orthorhombic Ca3GeO (Imma), [010] axis strained by +2.25%, remaining dimensions unchanged
functional: r²SCAN50
calculated direct band gap: 2.352 eV
experiment: unstrained Ca3GeO (Imma): band gap = 0.8 eV (powder, diffuse reflectance)

L12 FePd3
functional: r²SCAN
magnetic moment: 1.10 μB/atom
experiment: saturation moment per atom = 1.1 μB (Cu3Au type, polycrystal, atomically ordered, extrapolated to 0 K, magnetisation)

orthorhombic silver(II) fluoride (AgF2) (Cmce), +0.5% (010) biaxial strain
functional: r²SCAN+D3(BJ)
electronic DOS in a window of about ±0.2 eV centered on the Fermi energy: 0.541 states/eV per atom
strain energy: 0.252 meV/atom
average in-plane normal stress (+ tensile, − compressive): 0.722 GPa

SnSi5Ge6 (C222)
functional: GFN1-xTB (tight binding)
harmonic average of the effective mass of holes over crystal directions: 0.171 m₀

triclinic Ti2TaMoC3 (P-1), +0.5% (010) biaxial strain
functional: r²SCAN
unit-cell edge length a: 5.355 angstrom
unit-cell edge length b: 6.148 angstrom
c-axis lattice parameter: 6.186 angstrom
theoretical density: 8.193 g/cc
nearest-neighbor distance averaged over all atoms: 2.109 angstrom
shortest center-to-vertex distance in the C coordination polyhedron: 2.092 angstrom

antiperovskite Ca3SnO (Pm-3m)
functional: SevenNet-0 (machine-learned potential)
Voigt–Reuss–Hill shear modulus: 30.51 GPa
Young's modulus (Voigt–Reuss–Hill average): 76.90 GPa
elastic stiffness constant C11: 87.36 GPa
elastic stiffness constant C12: 36.50 GPa
elastic stiffness constant C44: 34.46 GPa
Poisson's ratio (Hill): 0.260

orthorhombic Ir3Fe3Pd (Cmcm)
functional: SCAN
electronic DOS in a window of about ±0.4 eV centered on the Fermi energy: 0.870 states/eV per atom
maximum local spin moment: 3.150 μB

Sc4As2Se3 (C2/m)
functional: r²SCAN
harmonic average of the effective mass of holes over crystal directions: 0.429 m₀